Calculated properties

According to LAK, CuAs2O4 (space group P42/mbc) has a compression modulus of 39 GPa.
Measurements on Ca5(PO4)3F (P63/m) find a bulk modulus of 94 GPa (apatite, powder, natural mineral, isotropic compact, extrapolated from high pressure to full density, ultrasonic wave propagation). At the B3LYP level, Ca5(PO4)3F (space group P63/m) shows a compression modulus of 83 GPa.
In experiments on AlYO3 (Pnma), the bulk modulus is 204 GPa (room-temperature measured value quoted from Poirier). At the r2SCANh level, AlYO3 perovskite shows a compression modulus of 215 GPa.
When Cr2Zr (Fd-3m) is measured, the bulk modulus is 162 GPa (C15). At the rev-vdW-DF2 level, C15 Cr2Zr shows a compression modulus of 187 GPa.
Experiment gives CaF2 (Fm-3m) a bulk modulus of 86 GPa (fluorite, equation of state). According to PBE+D3, fluorite CaF2 has a compression modulus of 82 GPa.
In experiments on CaTe (Fm-3m), the bulk modulus is 42 GPa (rock-salt). At the r2SCAN0 level, rock-salt CaTe (space group Fm-3m) shows a compression modulus of 40 GPa.
Measurements on GaLaO3 (Pnma) find a bulk modulus of 172 GPa (isothermal equation of state from diffraction to 2.2 GPa). According to revPBE, under hydrostatic pressure, orthorhombic perovskite GaLaO3 has a compression modulus of 143 GPa.
According to r2SCAN0, half-Heusler SnNiZr (space group F-43m) has a compression modulus of 141 GPa.
At the PBE0 level, chalcopyrite SnZnAs2 shows a compression modulus of 62 GPa.
In the lab, Al2La (Fd-3m) shows a bulk modulus of 69 GPa. At the PBEsol, Reuss's bound at 300 K, on the crystal relaxed again in that level, cubic Laves phase Al2La (space group Fd-3m) shows a compression modulus of 68 GPa.
As measured, MnS2 (Pa-3) has a bulk modulus of 76 GPa (hauerite, powder, isothermal, static compression). At the PBE+D3 level, hauerite (MnS2) (space group Pa-3) shows a compression modulus of 153 GPa.
At the r2SCAN0 level, K2CdC4N4 (space group Fd-3m) shows a compression modulus of 17 GPa.